Task: estimate the r²SCAN result for monoclinic dicopper tin trisulfide (remark: without LO-TO splitting).
Answer: top zone-centre optical mode 355 cm^-1

Q: What does GGA-PBEsol give for Mg₂GeSe₄ in Fd3̄m (remark: without LO-TO splitting)?
A: The top zone-centre optical mode is 307 cm^-1.

Q: What does r²SCAN give for CaMgS2 in P4/mmm (remark: without LO-TO splitting)?
A: The top zone-centre optical mode is 330 cm^-1.

Q: What does r²SCAN give for barium aluminum oxide in Ama2 (+2% biaxial strain parallel to (001)) (remark: without LO-TO splitting)?
A: The top zone-centre optical mode is 912 cm^-1.

Task: estimate the LDA result for KLaSn₂O₆ in Imm2 (remark: without LO-TO splitting).
Answer: top zone-centre optical mode 731 cm^-1

Q: What does r²SCAN give for anatase TiO2 in I41/amd (remark: without LO-TO splitting)?
A: The top zone-centre optical mode is 638 cm^-1.
In experiments on it, the highest zone-centre phonon is 639 cm⁻¹ (anatase, powder, Raman).

Task: estimate the optB88-vdW result for Sr₄GeSeI₂ in P2/m (constrained to the Sr₄GeTeI₂ lattice) (remark: without LO-TO splitting).
Answer: top zone-centre optical mode 161 cm^-1

Task: estimate the GGA-PBEsol result for Ba₂TlTaO₆ in Fm3̄m (constrained to the Ra₂TlTaO₆ lattice) (remark: without LO-TO splitting).
Answer: top zone-centre optical mode 770 cm^-1

Q: What does HSE give for NbRuSi in P6̄m2 (+3% biaxial strain parallel to (101̄0)) (remark: without LO-TO splitting)?
A: The top zone-centre optical mode is 379 cm^-1.

Q: What does PBE0 give for Li₂MgBr₄ in Cmmm (+2.25% [100]/[001] shear strain) (remark: without LO-TO splitting)?
A: The top zone-centre optical mode is 337 cm^-1.

Task: estimate the r²SCAN result for RbTlCuAuI₄ in C2 (remark: without LO-TO splitting).
Answer: top zone-centre optical mode 241 cm^-1

Q: What does HSE give for ordered Cd₀.₅Hg₀.₅S in I4̄2d (remark: without LO-TO splitting)?
A: The top zone-centre optical mode is 283 cm^-1.

Task: estimate the BEEF-vdW result for CdGaAsS in R3m (remark: without LO-TO splitting).
Answer: top zone-centre optical mode 290 cm^-1

Q: What does SevenNet-0+D3(BJ) (machine-learned potential) give for Sn2GeSiO8 in C2/m (remark: without LO-TO splitting)?
A: The top zone-centre optical mode is 808 cm^-1.

Task: estimate the PET-MAD-S 1.6 (machine-learned potential) result for SrGe2Bi in P4/mmm (remark: without LO-TO splitting).
Answer: top zone-centre optical mode 156 cm^-1

Q: What does r²SCAN give for MoPt₂ in I4/mmm (remark: without LO-TO splitting)?
A: The top zone-centre optical mode is 170 cm^-1.

Q: What does SevenNet-0 (machine-learned potential) give for LaRu₂GeP in I4mm (+1% biaxial strain parallel to (001)) (remark: without LO-TO splitting)?
A: The top zone-centre optical mode is 336 cm^-1.

Task: estimate the r²SCAN result for CaWO4 in P2/c (remark: without LO-TO splitting).
Answer: top zone-centre optical mode 911 cm^-1
In experiments on CaWO4 (I41/a), the highest zone-centre phonon is 911 cm⁻¹ (room-temperature Raman scattering).

Q: What does r²SCAN give for Cd₂Ni₃Si in R3̄m (remark: without LO-TO splitting)?
A: The top zone-centre optical mode is 389 cm^-1.

Task: estimate the r²SCAN result for MnPt₅ in Cmmm (remark: without LO-TO splitting).
Answer: top zone-centre optical mode 215 cm^-1

Task: estimate the GGA-PBEsol result for SrGaN in P4/nmm (remark: without LO-TO splitting).
Answer: top zone-centre optical mode 680 cm^-1

Q: What does SevenNet-0 (machine-learned potential) give for tetragonal molybdenum digermanide (ε_[001] = +1.6%, uniaxial) (remark: without LO-TO splitting)?
A: The top zone-centre optical mode is 208 cm^-1.

Q: What does r²SCAN give for ordered Sr₀.₅Ca₀.₅SO₄ in P3̄m1 (remark: without LO-TO splitting)?
A: The top zone-centre optical mode is 1203 cm^-1.

Task: estimate the GGA-PBEsol result for cadmium diarsenide in I4₁22 (ε_[110] = -0.75%, uniaxial) (remark: without LO-TO splitting).
Answer: top zone-centre optical mode 252 cm^-1